Q: What does r2SCAN+D3(BJ) give for Te2Se in P6_3mc (pressurized to 6 GPa) (remark: without LO-TO splitting)?
A: The maximum zone-center phonon frequency (no LO-TO splitting) is 219 cm-1.

Task: estimate the r2SCAN+rVV10 result for AlBN2 in Cm (under biaxial strain of -1.5% in the (001) plane) (remark: without LO-TO splitting).
Answer: maximum zone-center phonon frequency (no LO-TO splitting) 1153 cm-1

Q: What does PBEsol give for AlIrRuHf in F-43m (uniaxial strain ∥ [111]: +2%) (remark: without LO-TO splitting)?
A: The maximum zone-center phonon frequency (no LO-TO splitting) is 287 cm-1.

Q: What does PBEsol give for Mg3Sc3Zn2Al in P-62m (remark: without LO-TO splitting)?
A: The maximum zone-center phonon frequency (no LO-TO splitting) is 331 cm-1.

Task: estimate the PET-OMAD-S (machine-learned potential) result for AlGa2Tl2N5 in R3m (remark: without LO-TO splitting).
Answer: maximum zone-center phonon frequency (no LO-TO splitting) 727 cm-1

Q: What does MACE-MPA-0 (machine-learned potential) give for In2NiIrMg4 in P-6m2 (remark: without LO-TO splitting)?
A: The maximum zone-center phonon frequency (no LO-TO splitting) is 277 cm-1.

Q: What does r²SCAN give for Pb3HgSe3Te in R3m (pressurized to 6 GPa) (remark: without LO-TO splitting)?
A: The maximum zone-center phonon frequency (no LO-TO splitting) is 160 cm-1.

Q: What does PBEsol give for tiemannite (HgSe) (under biaxial strain of -1% in the (111) plane) (remark: without LO-TO splitting)?
A: The maximum zone-center phonon frequency (no LO-TO splitting) is 127 cm-1.
Experiment gives unstrained HgSe (F-43m) a highest zone-centre phonon of 133 cm⁻¹ (90 K, Raman scattering).

Task: estimate the r²SCAN result for Ag2Cs2SeTe in P-6m2 (remark: without LO-TO splitting).
Answer: maximum zone-center phonon frequency (no LO-TO splitting) 150 cm-1

Q: What does LDA give for SiSSe in C2/m (pressurized to 3 GPa) (remark: doubtful: it relaxed to a cell whose proportions differ from the given one's by over 8%; without LO-TO splitting)?
A: The maximum zone-center phonon frequency (no LO-TO splitting) is 580 cm-1.

Q: What does LDA give for Ag2ZnSiSe4 in I-4 (remark: without LO-TO splitting)?
A: The maximum zone-center phonon frequency (no LO-TO splitting) is 390 cm-1.

Task: estimate the PET-OMat-S (machine-learned potential) result for Ru3V2 in I4/mmm (remark: without LO-TO splitting).
Answer: maximum zone-center phonon frequency (no LO-TO splitting) 304 cm-1